r²SCAN run on hexagonal Al5Mg (space group P-6m2) finished: ρ_ab (phonon-limited, 300 K) = 4.526 μΩ cm, 300 K lattice-scattering resistivity along c = 4.393 μΩ cm, EPC constant λ = 0.419, electron MFP at 300 K = 17.64 nm
GGA-PBEsol run on trigonal PdCu (space group P3m1), keeping the RhPd lattice finished: ρ_ab (phonon-limited, 300 K) = 4.343 μΩ cm, 300 K lattice-scattering resistivity along c = 5.759 μΩ cm, EPC constant λ = 0.163, electron MFP at 300 K = 19.79 nm [experimental value: unstrained PdCu (Pm-3m): resistivity = 5.48 μΩ cm (polycrystal, 295 K, resistometry)]
r²SCAN run on fluorite-type CoSi2 (space group Fm-3m), +2% biaxial strain in the (001) plane finished: ρ_ab (phonon-limited, 300 K) = 9.566 μΩ cm, 300 K lattice-scattering resistivity along c = 10.40 μΩ cm, EPC constant λ = 0.411, electron MFP at 300 K = 10.23 nm [experimental value: unstrained CoSi2 (fluorite, Fm-3m): resistivity = 15 μΩ cm (298 K, approximate)]
r²SCAN run on hexagonal CoMoP (space group P-62m) (remark: doubtful) finished: ρ_ab (phonon-limited, 300 K) = 70.59 μΩ cm, 300 K lattice-scattering resistivity along c = 75.80 μΩ cm, EPC constant λ = 0.327, electron MFP at 300 K = 3.311 nm
r²SCAN run on tetragonal CuZrMg (space group P4/nmm) finished: ρ_ab (phonon-limited, 300 K) = 13.03 μΩ cm, 300 K lattice-scattering resistivity along c = 19.38 μΩ cm, EPC constant λ = 0.280, electron MFP at 300 K = 12.12 nm
r²SCAN run on TaIrAl (space group P-62m) finished: ρ_ab (phonon-limited, 300 K) = 90.67 μΩ cm, 300 K lattice-scattering resistivity along c = 52.66 μΩ cm, EPC constant λ = 0.523, electron MFP at 300 K = 3.741 nm
GGA-PBEsol run on hexagonal TiHfB4 (space group P6/mmm), superlattice, 2/2 stacking finished: ρ_ab (phonon-limited, 300 K) = 5.561 μΩ cm, 300 K lattice-scattering resistivity along c = 7.877 μΩ cm, EPC constant λ = 0.130, electron MFP at 300 K = 40.14 nm
r²SCAN run on tetragonal Ir3NiSc4 (space group I4/mmm) finished: ρ_ab (phonon-limited, 300 K) = 13.94 μΩ cm, 300 K lattice-scattering resistivity along c = 4.939 μΩ cm, EPC constant λ = 0.139, electron MFP at 300 K = 18.53 nm
r²SCAN run on YTiSb (space group P4/nmm) finished: ρ_ab (phonon-limited, 300 K) = 33.57 μΩ cm, 300 K lattice-scattering resistivity along c = 136.5 μΩ cm, EPC constant λ = 0.316, electron MFP at 300 K = 4.210 nm
r²SCAN run on tetragonal SnZr2Zn (space group I4/mmm) finished: ρ_ab (phonon-limited, 300 K) = 18.75 μΩ cm, 300 K lattice-scattering resistivity along c = 50.25 μΩ cm, EPC constant λ = 0.447, electron MFP at 300 K = 6.304 nm
r²SCAN run on tetragonal AlMg3Pd4 (space group I4/mmm) finished: ρ_ab (phonon-limited, 300 K) = 5.940 μΩ cm, 300 K lattice-scattering resistivity along c = 5.507 μΩ cm, EPC constant λ = 0.277, electron MFP at 300 K = 18.25 nm
r²SCAN run on tetragonal Al3Ta2 (space group P4/m) finished: ρ_ab (phonon-limited, 300 K) = 26.60 μΩ cm, 300 K lattice-scattering resistivity along c = 21.32 μΩ cm, EPC constant λ = 0.427, electron MFP at 300 K = 6.213 nm